Simulation summary

Crystal  Space group  Case  Theory  Remark  Theoretical bandgap [eV]  experiment
PdSe2F  C2221  under uniaxial strain of +3% in the [100] direction  PBEsol+DMFT  -  0.00  -
Be2Pb5S4Se3  R3m  -  DFT-LDA  -  0.00  -
SnF3  Fm-3m  -  HSE06 hybrid DFT  -  4.12  -
Mg7Se2Te5  R3m  +1.8% shear strain between [11-20] and [0001]  CAM-B3LYP  doubtful: the k-mesh, or the interpolation on it, may be too coarse  7.73  -
ZnSnSbBi  R3m  -  HISS+SOC  -  0.00  -
TaWSi2C4  P3m1  -  HISS+SOC  -  0.00  -
HfRuAl2  F-43m  -  GLLB-SC  -  0.56  -
ferroelectric LiNbO3  R3c  -  DD-r²SCANH  -  5.84  optical gap = 3.83 eV (optical absorption)
HfZr2Pt3Zn3  Amm2  -  TASK  -  0.00  -
CsSiS3  P-1  under uniaxial strain of -1.5% in the [100] direction  HSE06 hybrid DFT  -  3.35  -
VInSbF6  P3  +1% equibiaxial strain in (0001)  r2SCAN meta-GGA  -  1.36  -
WC-type HfS  P-6m2  -  optB88-vdW  -  0.00  -